crystal & space group & case & lab value & functional & remark & result \\
\hline
double perovskite Ba2HoSbO6 & - & - & - & PBEsol & not the ground state & lowest zone-centre optic mode frequency (negative when imaginary) -70.18 cm^-1 \\
Ni8Sn & I4/mmm & +3% biaxial strain in the (001) plane & - & SevenNet-l3i5 (machine-learned potential) & without LO-TO splitting & highest Γ-point phonon frequency 242 cm^-1 \\
GaAsO4 & Cmmm & - & GaAsO4 (P3121): volume 13.61 Å³/atom (173 K, diffraction) & r2SCAN & - & cell volume per atom 9.5 Å³ per atom \\
monoclinic copper cadmium aluminum sulfide (CuCdAlS3) & Cm, #8 & - & - & optB88-vdW & doubtful & hole effective mass mh* harmonically averaged over directions 0.506 m₀ \\